According to PET-OMAD-S (machine-learned potential), tetragonal ordered Mo3Sn0.5Si0.5 (P4/mmm) has a softest optical mode frequency at q = 0 (negative if unstable) of -34.04 1/cm. According to rMS-RPBEl, CaCu2SiSe3Te (Cm) (Cm order with 44% unlike pairs) (remark: doubtful: it includes the strain energy of another functional's geometry) has a relative energy vs. the Cm ordering with 54% heteroatomic pairs of 6.584 meV per atom. At the DFT (r2SCAN) level, cubic Mn2Co21B6 (Fm-3m) (pressurized to 3 GPa) shows a density of states N(E) averaged over approximately EF ± 0.4 eV of 0.924 states/eV per atom, a spin polarisation near the Fermi level of -53.00 % and a largest atomic spin magnetic moment of 3.493 μB. According to PET-MAD-S 1.6 (machine-learned potential), trigonal Ag2TcF6 (P-3m1) (remark: without LO-TO splitting) has an ω_max(Γ) of 593 1/cm. According to PET-MAD-S 1.6 (machine-learned potential), trigonal TiAgAl3 (P3m1) (pressurized to 5 GPa) has an average volume per atom of 17 Å³ per atom. According to DFT (r2SCAN), okayamalite (Ca2B2SiO7) has a cell length a of 7.114 Å, a unit cell dimension c of 4.818 Å, a ρ of 3.294 g/cc and a ⟨dNN⟩ of 1.637 Å. In the lab, it shows a = 7.125, c = 4.818 Å (diffraction). At the DFT (PBEsol) level, tetragonal FePdNi (I4mm) shows a formation energy per atom of 0.0 eV/atom. At the hybrid DFT (HSE06) level, tetragonal KSrP (P4/nmm) shows an energy at which optical absorption first reaches 10 per micrometre of 2.672 eV, a reflectance (589 nm) of 20.71 %, a RI at 589 nm of 2.670, an imaginary part of the refractive index at 589 nm of 0.025, a RI at 193 nm of 1.049 and an imaginary part of the refractive index at 193 nm of 1.386. According to hybrid DFT (HSE06), rhombohedral LiSc4Co2 (R-3m) (remark: doubtful: it relaxed to a cell whose proportions differ from the given one's by over 8%; without LO-TO splitting) has an ω_max(Γ) of 445 1/cm. According to DFT (r2SCAN), tetragonal Ba2Au4CuGe3 (P-4m2) has a density of states N(E) averaged over approximately EF ± 0.2 eV of 0.391 states/eV per atom. At the RPA@r2SCAN level, hexagonal lithium zinc arsenide (P6_3mc) (remark: doubtful: it includes the strain energy of another functional's geometry) shows a formation energy per atom of -0.6 eV/atom. At the DFT (PBEsol) level, CsBrF6 (R-3m) shows a G_VRH of 5.70 GPa, a Young's modulus E in the Hill approximation of 15.06 GPa, an elastic constant C11 of 26.75 GPa, an elastic constant C12 of 10.86 GPa and an elastic constant C13 of 5.56 GPa.